TaRh2Zn [I4/mmm] was studied in RPA@r2SCAN, where its enthalpy of formation equals -0.6 eV per atom.
orthorhombic Ta2MoVC4 [#25] was studied in optPBE-vdW, where its enthalpy of formation equals -0.2 eV per atom.
Within DFT-HSE06, rhombohedral CdAs2PbO6 [#146] is found to have a calculated smallest direct gap of 2.366 eV.
Within DFT-PBEsol, InGa3P2As2 [P3m1] (at 4 GPa) is found to have a lowest ω_opt(Γ) (< 0 if imaginary) of 41.01 cm^-1.
Within HISS, tetragonal TaRu3Si2 [#123] is found to have a calculated bandgap energy of 0.0 eV.
cubic Ti2WCu [#225] was studied in PET-OMat-S (machine-learned potential) (remark: without LO-TO splitting), where its highest Γ-point phonon frequency equals 240 cm^-1.
Within DFT-r2SCAN, orthorhombic Zn5S2Se3 [#44] (uniaxial strain ε = -1.2% along [010]) (remark: without LO-TO splitting) is found to have a highest Γ-point phonon frequency of 330 cm^-1.
Measurements on Ga2AlN3 (alloy, P63mc) find a band gap of 4.09 eV (film, photoluminescence peak). Within DD-RSH-CAM, tetragonal Ga2AlN3 [#119] (under biaxial strain of -2.25% in the (110) plane) is found to have a calculated bandgap energy of 4.4 eV.